wurtzite GaN: calculated and measured properties

Pressure slope of the gap: calculated: r²SCAN 35.3 meV/GPa | experiment: 42 meV/GPa (direct); 40 meV/GPa
Electron mass: calculated: AK13 0.22 m_e; HSE06 with spin-orbit coupling where it matters, over all directions 0.21 m_e; r²SCAN 0.184 m_e; PBE+D3 0.175 m_e; LDA 0.161 m_e; r2SCAN+rVV10 0.19 m_e; PBEsol 0.153 m_e; PW91 0.156 m_e; GLLB-SC 0.178 m_e; r2SCAN+D3(BJ)-ATM 0.187 m_e; r2SCAN+D4 0.185 m_e; AM05 0.164 m_e; r2SCAN, without spin-orbit coupling, over all directions 0.19 m_e; PBE 0.155 m_e | experiment: 0.2 m_e; 0.22 m_e (300 K, experimental literature value)
Debye temperature: calculated: PBEsol+D3(BJ) 598 K; vdW-DF-cx 614.1 K; RPBE 583.4 K; CHGNet 0.3.0 (machine-learned potential) 486 K; PBEsol 616.4 K; MACE-MPA-0 (machine-learned potential) 601.8 K; r2SCAN+rVV10, from the elastic constants 633 K; PW91 600.9 K; r2SCAN, from the elastic constants 635 K; LDA 624.9 K; PBE 608.6 K; PET-OMat-S (machine-learned potential) 643.4 K; HSE06 643.1 K; r²SCAN 636 K | experiment: 600 K (wurtzite)